{"compound": "LiYNiSn", "space_group": "F-43m", "method": "WC", "remark": "without LO-TO splitting", "highest phonon wavenumber at q = 0 (without LO–TO splitting) [1/cm]": 372}
{"compound": "Sr2Te3", "space_group": "P-1, No. 2", "method": "optB88-vdW", "remark": "without LO-TO splitting", "highest phonon wavenumber at q = 0 (without LO–TO splitting) [1/cm]": 134}
{"compound": "AlZnHf2", "space_group": "Pmmm, No. 47", "method": "DFT-HSE06", "remark": "without LO-TO splitting", "highest phonon wavenumber at q = 0 (without LO–TO splitting) [1/cm]": 280}
{"compound": "ordered ZrRhSb0.75As0.25", "space_group": "P-43m, No. 215", "method": "SevenNet-l3i5 (machine-learned potential)", "remark": "without LO-TO splitting", "highest phonon wavenumber at q = 0 (without LO–TO splitting) [1/cm]": 213}
{"compound": "antiperovskite InLa3N", "space_group": "Pm-3m, No. 221", "system": "biaxially strained by +3% in the (001) plane", "method": "DFT-PBEsol", "remark": "without LO-TO splitting", "highest phonon wavenumber at q = 0 (without LO–TO splitting) [1/cm]": 338}
{"compound": "Mo4AgGeC2", "space_group": "P-6m2", "method": "DFT-HSE06", "remark": "without LO-TO splitting", "highest phonon wavenumber at q = 0 (without LO–TO splitting) [1/cm]": 626}
{"compound": "C4Se6", "space_group": "P21/c, No. 14", "method": "rVV10", "remark": "without LO-TO splitting", "highest phonon wavenumber at q = 0 (without LO–TO splitting) [1/cm]": 1409}
{"compound": "PtRbF6", "space_group": "R-3m, No. 166", "method": "SevenNet-l3i5 (machine-learned potential)", "remark": "without LO-TO splitting", "highest phonon wavenumber at q = 0 (without LO–TO splitting) [1/cm]": 553, "experimental value": "PtRbF6 (R-3): highest zone-centre phonon 639 cm⁻¹ (powder, 295 K, Raman)"}
{"compound": "Mn4Co3Ni", "space_group": "P4/mmm", "method": "MEAM (force field)", "remark": "without LO-TO splitting", "highest phonon wavenumber at q = 0 (without LO–TO splitting) [1/cm]": 283}
{"compound": "AlRu5Nb2", "space_group": "Pmmm, No. 47", "method": "PET-OMat-S (machine-learned potential)", "remark": "without LO-TO splitting", "highest phonon wavenumber at q = 0 (without LO–TO splitting) [1/cm]": 299}
{"compound": "Co5VTa4", "space_group": "P4/mmm, No. 123", "method": "MACE-MPA-0 (machine-learned potential)", "remark": "without LO-TO splitting", "highest phonon wavenumber at q = 0 (without LO–TO splitting) [1/cm]": 200}
{"compound": "Ni2TaP2", "space_group": "P-3m1, No. 164", "method": "SevenNet-l3i5 (machine-learned potential)", "remark": "without LO-TO splitting", "highest phonon wavenumber at q = 0 (without LO–TO splitting) [1/cm]": 376}